DFT results

T′-La2PdO4 (I4/mmm) / PBEsol / volume per atom: 14 Å³/atom; vs experiment: volume 14.82 Å³/atom (diffraction)
monoclinic HfO2, (010) plane strained biaxially by +2% / PET-OMat-S (machine-learned potential) / volume per atom: 12 Å³/atom; vs experiment: unstrained HfO2 (P21/c): volume 11.53 Å³/atom (diffraction)
TiIrRhPt (Pmmm), under uniaxial strain of -3% in the [100] direction / r²SCAN / volume per atom: 14 Å³/atom
Mg6Zn2N (P4/mmm) / SG4 / volume per atom: 17 Å³/atom
Ga4GeAs2Se (I-42m) / optB88-vdW / volume per atom: 25 Å³/atom
Cu2IrZn (P4/mmm) / r²SCAN / volume per atom: 13 Å³/atom
LiZrPtIn (F-43m), +1% biaxial strain in the (001) plane / r²SCAN / volume per atom: 17 Å³/atom
K2SrSnTe4 (I-42m) / PBEsol / volume per atom: 35 Å³/atom
Ge7C3 (Imm2) / LDA / volume per atom: 15 Å³/atom
Ga3AlP2Sb2 (Cmm2) / PET-OMAD-S (machine-learned potential) / volume per atom: 24 Å³/atom
Ga4SnSb2Te (I-42m), at 4 GPa / PBEsol / volume per atom: 27 Å³/atom
zinc-blende AlP, under uniaxial strain of +1.2% in the [111] direction / PET-OMat-S+D3(BJ) (machine-learned potential) / volume per atom: 20 Å³/atom
wurtz-kesterite Ag2ZnSiS4 / LDA / volume per atom: 20 Å³/atom
HfPt2Ga (P63/mmc) / PET-MAD-S 1.6 (machine-learned potential) / volume per atom: 17 Å³/atom
Zr2CO (R-3m), under an applied pressure of 4 GPa / MS0 / volume per atom: 12 Å³/atom
NbCoGa2 (P4/mmm), under uniaxial strain of -2% in the [100] direction / HSE12s (remark: doubtful) / volume per atom: 15 Å³/atom
Pb4S6SeTe (R3m) / PBEsol / volume per atom: 29 Å³/atom
C54 TiGe2 / PET-OMat-S (machine-learned potential) / volume per atom: 16 Å³/atom; vs experiment: volume 15.97 Å³/atom (diffraction)
TiGeO4 (I-4m2) / PET-OMAD-S (machine-learned potential) / volume per atom: 11 Å³/atom
AlNbO4 (Cmmm) / TM / volume per atom: 10 Å³/atom
CsLiSnCl6 (P312) / HSE06 / volume per atom: 33 Å³/atom
Ti2ZnN MAX phase / MACE-MPA-0 (machine-learned potential) / volume per atom: 13 Å³/atom
NaK2AlF6 (Fm-3m) / r²SCAN / volume per atom: 13 Å³/atom; vs experiment: volume 13.36 Å³/atom (diffraction)
Cs2La2SSe3 (P3m1) / WC / volume per atom: 34 Å³/atom